First-principles data

formula  space group  functional  result  expt.
TaMn2 Laves phase  -  BEEF-vdW, with its ensemble's spread  formation energy -0.2 eV per atom  formation enthalpy = -43 kJ/mol, or -0.15 eV per atom (give or take 0.026, by direct synthesis calorimetry)
MgFe2O4  Imma  r2SCAN0  spin moment of Fe 4.07 μB  MgFe2O4 (spinel, Fd-3m): ordered moment = 2.48 μB (for Fe, Fe3+ on octahedral B site, 14 mol% Mg on A sites, neutron diffraction)